Task: estimate the r²SCAN result for rhombohedral ZnMg$_4$Se$_5$ (space group R3m).
Answer: density 3.63 g/cm³, formation energy with respect to competing phases 13 meV atom⁻¹ and cohesion energy 3.43 eV/atom

Experiment gives Cr5B3 (I4/mcm) a volume of 9.18 Å³/atom (diffraction).
Task: estimate the r²SCAN result for Cr5B3 (space group I4/mcm).
Answer: atomic volume 9.0 Å³/atom

Q: What does r²SCAN give for cubic CoTcHf$_2$ (space group Fm$\bar{3}$m)?
A: The largest local moment is 1.21 μ_B, the net magnetization is 0.00 T, the magnitude of the spin polarization at the Fermi level is 0.00 % and the energy of the lowest non-ferromagnetic order relative to the ferromagnetic state is -58 meV per magnetic atom.

Q: What does r²SCAN give for tetragonal MnLi$_3$O$_3$ (space group P4$_2$/mnm)?
A: The shear modulus is 39 GPa and the tensile modulus is 101 GPa.

Q: What does r2SCAN+rVV10 give for cubic Sn$_2$K$_2$Se$_3$ (space group I2$_1$3)?
A: The shear modulus is 3 GPa and the tensile modulus is 8 GPa.

Q: What does r2SCAN+rVV10 give for CdZnSn2As4 (space group I-4)?
A: The atomic volume is 26.4 Å³/atom.

Task: estimate the HSE06 result for monoclinic ZrCu$_2$K$_2$S$_4$ (space group C2/m).
Answer: calculated E$_g$ 0.76 eV

Task: estimate the r2SCAN+U result for monoclinic V$_8$SrO$_{18}$ (space group P2/c).
Answer: atomic volume 12.5 Å³/atom

Task: estimate the DD-RSH-CAM with spin-orbit coupling result for BaGa2SiSe6 (space group P1).
Answer: offset of the lowest direct gap above the band gap calculated with DD-RSH-CAM 0.22 eV

Q: What does r²SCAN give for tetragonal Al$_8$CuY$_2$ (space group P4/mmm)?
A: The formation energy is -0.35 eV/atom.

Task: estimate the r²SCAN result for the (0001) surface of PaPt3 (space group P63/mmc).
Answer: specific surface energy 1.45 J/m²

Q: What does r²SCAN give for the orthorhombic CuSbSe(100) surface (space group Pmn2$_1$) (remark: perhaps lowered by a distortion)?
A: The specific surface energy is 0.36 J/m².

Q: What does r²SCAN give for the cubic Ga$_2$V$_3$N(110) surface (space group P4$_1$32)?
A: The work function Φ is 4.39 eV.

Q: What does r2SCAN+rVV10 give for the neutral point defect Vac$_{Te}$ in rhombohedral AlCdSbTe (space group R3m)?
A: The total magnetic moment difference (cell with one vacancy minus perfect cell) is 0.00 μ_B.

Q: What does r2SCAN+U+rVV10 give for triclinic Ti$_5$Ni$_3$Li$_4$O$_{16}$ (space group P1)?
A: The shear modulus is 67 GPa and the tensile modulus is 173 GPa.

Task: estimate the r²SCAN result for orthorhombic Ga$_2$Ni$_2$La$_3$ (space group Pbcm).
Answer: atomic volume 22.4 Å³/atom

Q: What does derived from HSE06, and from the study of doping limits (r2SCAN, against HSE06's band edges) give for monoclinic K$_3$BP$_2$ (space group C2/c)?
A: The Fermi energy range ΔE$_F$ between the two doping limits is 2.48 eV.

Task: estimate the HSE06 result for tetragonal Ga$_3$CuAs$_2$Te$_2$ (space group P$\bar{4}$m2).
Answer: atomic volume 25.2 Å³/atom

Q: What does r²SCAN give for rhombohedral Bi$_6$TeO$_{12}$ (space group R$\bar{3}$)?
A: The density is 8.79 g/cm³, the formation energy with respect to competing phases is 12 meV atom⁻¹ and the cohesion energy is 3.91 eV/atom.

Task: estimate the r²SCAN result for rhombohedral ZnPt$_3$B (space group R$\bar{3}$m).
Answer: bulk modulus B 187 GPa

Q: What does r²SCAN give for the neutral point defect Vac$_{S}$ in monoclinic In$_2$Cu$_2$Te$_3$S (space group C2) (S-rich)?
A: The formation energy is 2.43 eV.

Task: estimate the the study of adsorption in HSE06+D4 (starting from r2SCAN's structures) result for the (102) surface of Pd4Se (space group P-421c).
Answer: HSE06-D4 E$_{ad}$ of O 1.75 eV

Q: What does r²SCAN give for the tetragonal NbTi$_4$SiSb$_2$(001) surface (space group I4/mcm)?
A: The specific surface energy is 1.59 J/m².

Task: estimate the the study of adsorption in HSE06 (starting from r2SCAN's structures) result for the (010) surface of HfTi5N6 (space group C2/m).
Answer: adsorption energy E$_{ads}$ of H at the HSE06 level -0.16 eV, ΔE$_{ads}$(OH) at the HSE06 level -1.542 eV and HSE06 adsorption energy difference E$_{ads}$(H) − E$_{ads}$(OH) 1.38 eV